Calculated properties

PBEsol gives WZ InP (-3% biaxial strain in the (10-10) plane) a calculated VBM–CBM gap of 0.7 eV. Experimentally, InP (P63mc) has a band gap of 1.42 eV (nanostructure, 300 K, photoluminescence).
DD-r²SCANH gives tetragonal Pb2SeS (P4mm, #99) a calculated VBM–CBM gap of 0.7 eV. As measured, PbS0.5Se0.5 (alloy, Fm-3m) has a band gap of 0.33 eV (300 K).